{"formula": "PdSn4(0 0 1)", "sg": "Ccce", "case": "slab thickness = 9.6 Å", "xc": "DFT (r2SCAN)", "remark": "doubtful: it includes the strain energy of another functional's geometry", "surface energy σ [J/m²]": 0.66}
{"formula": "Sc3AlN4", "sg": "C2/m", "case": "neutral Sc vacancy (site 1 of 2), 32-atom cell, from the pure elements", "xc": "DFT (PBE)", "defect formation energy [eV]": 8.93}
{"formula": "L11 PtPd", "sg": "R-3m", "case": "Pb substituting for Pt, 1 of 16 replaced", "xc": "DFT (r2SCAN)", "remark": "doubtful: it includes the strain energy of another functional's geometry", "substitutional energy [eV]": -0.35}
{"formula": "SnGe2", "sg": "P3m1", "xc": "DFT (PBE)", "N(E) within ~0.2 eV of E_F [states/eV per atom]": 0.074}
{"formula": "Cs2TiPCl(11-20)", "sg": "P-6m2", "case": "slab thickness = 4.3 Å", "xc": "DFT (r2SCAN)", "largest atomic spin magnetic moment [μB]": 1.409}
{"formula": "ordered Hf0.8Zr0.2C", "sg": "C2/m", "case": "neutral Hf vacancy (site 2 of 2), periodic cell with 30 atoms", "xc": "r²SCAN+rVV10", "N(E) within ~0.4 eV of E_F [states/eV per atom]": 0.279}
{"formula": "β-InGaO3", "measured": "InGaO3 (P63/mmc): volume = 11.42 Å³/atom (diffraction)", "xc": "DFT (PBE)", "average volume per atom [Å3/atom]": 12.8}
{"formula": "SiC", "sg": "Pmm2", "case": "+2.4% biaxial strain in the (010) plane", "xc": "GFN1-xTB (tight binding)", "N(E) within ~0.4 eV of E_F [states/eV per atom]": 0.194}
{"formula": "Ni2Cu2Al3(0 0 1)", "sg": "C2/m", "case": "slab thickness = 17.6 Å", "xc": "DFT-LDA", "remark": "doubtful: it includes the strain energy of another functional's geometry", "surface energy σ [J/m²]": 2.10}
{"formula": "VAlO3", "sg": "R-3", "case": "(0001) surface, 13.6 Å film", "xc": "DFT (PBE)", "net spin moment [Bohr magnetons per atom]": 0.40}
{"formula": "VSnSeS3", "case": "sheet", "xc": "DFT (PBEsol)", "remark": "doubtful: the average over energy may be far from the value at the Fermi level itself, and can even change the other way", "N(E) within ~0.4 eV of E_F [states/eV per atom]": 0.468}
{"formula": "Cd4Zn2SeSTe4", "sg": "C2", "xc": "DFT-LDA", "longitudinal sound velocity v_l (polycrystalline) [km/s]": 3.642, "aggregate shear-wave velocity V_S [km/s]": 1.760, "Θ_D (elastic) [K]": 193.5}
{"formula": "LaYAl2O6", "sg": "R32", "xc": "MACE-MPA-0 (machine-learned potential)", "average volume per atom [Å3/atom]": 10.8}
{"formula": "wolframite-type MnMoO4", "case": "In substituting for Mn, 1 of 4 replaced", "xc": "DFT (PBE)", "remark": "not the ground state", "total spin magnetic moment of the cell [μB]": 14.01, "largest atomic spin magnetic moment [μB]": 4.175}
{"formula": "Nb3Sn", "sg": "Pm-3m", "case": "(111) surface, 9.6 Å film", "xc": "DFT (PBE)", "remark": "doubtful: the k-mesh, or the interpolation on it, may be too coarse", "N(E) within ~0.2 eV of E_F [states/eV per atom]": 1.129}
{"formula": "löllingite-type RuAs2(0 1 0)", "case": "slab thickness = 9.3 Å", "xc": "DFT (PBEsol)", "surface energy σ [J/m²]": 1.61}
{"formula": "SnSi5C6", "sg": "P3m1", "case": "neutral Si vacancy (site 3 of 5), periodic cell with 48 atoms", "xc": "DFT (r2SCAN)", "remark": "doubtful", "total spin magnetic moment of the cell [μB]": 0.249, "largest atomic spin magnetic moment [μB]": 0.314}
{"formula": "PbCdSSe(10-10)", "sg": "P63mc", "case": "slab thickness = 10.7 Å", "xc": "DFT (PBE)", "electron affinity [eV]": 3.86}
{"formula": "Si3C", "case": "(11-20)-oriented slab, thickness ≈ 8 Å, Sn substituted for the outermost Si", "xc": "DFT-LDA", "calculated electronic band gap [eV]": 0.00}
{"formula": "GeSSe", "sg": "P3m1", "case": "P substituting for S (site 1 of 2), 25% P doping", "xc": "PBE+D3(BJ)", "N(E) within ~0.4 eV of E_F [states/eV per atom]": 0.279}
{"formula": "alpha-MgCl2", "sg": "R-3m", "case": "nanosheet, 3-layer stack", "xc": "PBE+D3(BJ)", "conduction-band effective mass [m0]": 0.37}
{"formula": "ordered Sc0.5In0.5N", "sg": "P4/mmm", "xc": "r²SCAN+rVV10", "average volume per atom [Å3/atom]": 12.0}
{"formula": "B2 CoAl", "sg": "Pm-3m", "xc": "MS2", "remark": "doubtful", "N(E) within ~0.4 eV of E_F [states/eV per atom]": 0.335}
{"formula": "MoReSe4", "sg": "Cm", "xc": "PBE+D3(BJ)", "average volume per atom [Å3/atom]": 19.6}